{"compound": "trigonal LaAlTe3", "space_group": "P3m1", "method": "r2SCAN+D3(BJ)", "C33 [GPa]": 35.81, "C44 [GPa]": 10.81, "Poisson's ratio from the Hill-averaged bulk and shear moduli": 0.278}
{"compound": "rhombohedral Nb2IrNiSi2", "space_group": "R-3m", "method": "DFT-PBEsol", "electronic DOS in a window of about ±0.2 eV centered on the Fermi energy [states/eV per atom]": 0.421}
{"compound": "tetragonal Pb2TiSnO6", "space_group": "P4/mmm", "system": "at 2.5 GPa", "method": "PET-OMat-S (machine-learned potential)", "average volume per atom [Å3/atom]": 13.1}
{"compound": "Ge3Si7", "space_group": "R3m", "system": "-1.6% biaxial strain in the (010) plane", "method": "GFN1-xTB (tight binding)", "E_strain [meV per atom]": 6.014, "direction-averaged in-plane stress σip (positive for tension) [GPa]": -2.649}
{"compound": "orthorhombic Sn9Si3O16", "space_group": "C222", "method": "r2SCAN+rVV10", "remark": "doubtful", "hole conductivity effective mass (directional harmonic mean) [m_e]": 1.669}
{"compound": "monoclinic In3AlN4", "space_group": "Pm", "system": "-0.75% biaxial strain in the (100) plane", "method": "PBE+D3", "hole conductivity effective mass (directional harmonic mean) [m_e]": 0.213}
{"compound": "trigonal ZrHf2S4Se2", "space_group": "P3m1", "method": "PET-OMat-S+D3(BJ) (machine-learned potential)", "average volume per atom [Å3/atom]": 22.5}
{"compound": "orthorhombic Ag6Cl5I", "space_group": "Cmmm", "method": "PET-OMat-S (machine-learned potential)", "formation energy from the elements [eV atom⁻¹]": -0.52}
{"compound": "WCoCuAl", "space_group": "P4mm", "system": "+2% uniaxial strain along [100]", "method": "DFT (r2SCAN)", "electronic DOS in a window of about ±0.2 eV centered on the Fermi energy [states/eV per atom]": 0.501, "average Fermi velocity [10⁵ m/s]": 3.987, "E_strain [meV per atom]": 3.222, "axial stress under uniaxial loading (tensile positive) [GPa]": 3.927}
{"compound": "orthorhombic InGaTe2", "space_group": "I222", "method": "DFT-PBE", "length of lattice vector a [Å]": 7.006, "unit-cell parameter b [Å]": 8.395, "unit-cell edge length c [Å]": 8.490, "D_calc [g/cm³]": 5.849, "mean NN distance [Å]": 2.911}
{"compound": "tetragonal BaSrZr2O6", "space_group": "P4/mmm", "method": "rigid-ion Morse (force field)", "B0 [GPa]": 181}
{"compound": "RbS2VO7", "space_group": "P1", "method": "PBE+U", "largest atomic spin magnetic moment [μB]": 1.900}
{"compound": "InS (indium(II) sulfide)", "system": "sheet, +2.4% uniaxial strain along a shortest lattice vector", "method": "DFT-PBEsol", "electron affinity [eV]": 4.62}
{"compound": "rhombohedral NaLiBi2O6", "space_group": "R3", "method": "DFT-PBE", "average volume per atom [Å3/atom]": 13.1}
{"compound": "NbSi3C2Ge2", "space_group": "Cm", "method": "PET-OMAD-S (machine-learned potential)", "remark": "without LO-TO splitting", "highest optical phonon frequency at Γ [cm-1]": 937}
{"compound": "cubic BaTaO3", "space_group": "Pm-3m", "method": "DFT-PBEsol", "Poisson's ratio from the Hill-averaged bulk and shear moduli": 0.292, "longitudinal wave speed cL in a polycrystal [km s⁻¹]": 6.005, "polycrystalline transverse sound velocity [km s⁻¹]": 3.256, "θD from elastic constants [K]": 454.2}
{"compound": "BN (boron nitride)", "system": "sheet, +2.4% uniaxial strain along a shortest lattice vector, other dimensions held", "method": "DFT (r2SCAN)", "VBM depth below vacuum [eV]": 6.09}
{"compound": "monoclinic NiAl7", "space_group": "C2/m", "system": "-0.75% biaxial strain in the (001) plane", "method": "DFT-PBEsol", "d_max from Ni to its first coordination shell [Å]": 2.800, "out-of-plane strain normal to (001) [%]": 0.626}
{"compound": "trigonal Ga2AlP2As", "space_group": "P3m1", "system": "on the lattice of In2AlP2As", "method": "DFT-PBE", "mean NN distance [Å]": 2.530, "mean distance d_avg of the 4 nearest atoms from the Ga site [Å]": 2.545}
{"compound": "wurtzite magnesium monoxide", "method": "DFT-PBE", "hole conductivity effective mass (directional harmonic mean) [m_e]": 0.934}
{"compound": "orthorhombic InAlNAs", "space_group": "Pmm2", "method": "PET-MAD-S 1.6 (machine-learned potential)", "average volume per atom [Å3/atom]": 18.3}
{"compound": "Ca2ZnF6", "space_group": "Immm", "method": "PET-MAD-S 1.6 (machine-learned potential)", "average volume per atom [Å3/atom]": 12.4}
{"compound": "CuSbPCl", "space_group": "P3m1", "system": "-1.5% biaxial strain in the (0001) plane", "method": "PET-MAD-S 1.6+D3(BJ) (machine-learned potential)", "average volume per atom [Å3/atom]": 20.4}
{"compound": "YScN2", "space_group": "P4/mmm", "method": "PET-MAD-S 1.6 (machine-learned potential)", "lowest ω_opt(Γ) (< 0 if imaginary) [cm-1]": 36.77}
{"compound": "tetragonal PtRhAl4", "space_group": "P4/mmm", "system": "+4.5% uniaxial strain along [100]", "method": "DFT-PBEsol", "unit-cell edge length c [Å]": 5.501, "D_calc [g/cm³]": 6.411, "mean NN distance [Å]": 2.560, "shortest Pt–X distance (X in the first shell) [Å]": 2.553, "d_max from Pt to its first coordination shell [Å]": 2.751, "average strain perpendicular to the loading direction [%]": -0.611}
{"compound": "monoclinic Pt4SiGe3", "space_group": "Pm", "method": "DFT-PBEsol", "length of lattice vector a [Å]": 5.710, "unit-cell parameter b [Å]": 3.680, "unit-cell edge length c [Å]": 6.036, "D_calc [g/cm³]": 13.44, "mean NN distance [Å]": 2.465, "β (conventional cell) [degrees]": 90.19}
{"compound": "cubic caesium lead bromide", "method": "DFT (r2SCAN)", "hole conductivity effective mass (directional harmonic mean) [m_e]": 0.178, "lab value": "CsPbBr3 (Pnma): hole mass 0.24 m_e (single crystal, angle-resolved photoelectron spectroscopy)"}
{"compound": "hexagonal tripotassium antimonide", "system": "at 1 GPa", "method": "DFT (r2SCAN)", "dilatation ΔV/V [%]": -6.363}
{"compound": "rhombohedral Sb (elemental antimony)", "space_group": "R-3m", "method": "PBE+D3(BJ)", "remark": "doubtful", "electronic DOS in a window of about ±0.4 eV centered on the Fermi energy [states/eV per atom]": 0.465, "relative total energy (R-3m phase taken as zero) [meV per atom]": -9.18}
{"compound": "orthorhombic MgZn3S4", "space_group": "Pmm2", "system": "+3% biaxial strain in the (001) plane, other dimensions held", "method": "DFT-PBE", "hole conductivity effective mass (directional harmonic mean) [m_e]": 0.472, "E_strain [meV per atom]": 15.04, "direction-averaged in-plane stress σip (positive for tension) [GPa]": 3.767}
{"compound": "LiMnO2", "space_group": "P-1", "method": "DFT-PBEsol", "formation energy from the elements [eV atom⁻¹]": -1.92, "lab value": "LiMnO2 (Pmmn): formation enthalpy -839.4 kJ/mol (powder, 300 K)"}
{"compound": "tetragonal ZrTi3O8", "space_group": "P-4m2", "method": "SevenNet-l3i5 (machine-learned potential)", "average volume per atom [Å3/atom]": 12.5}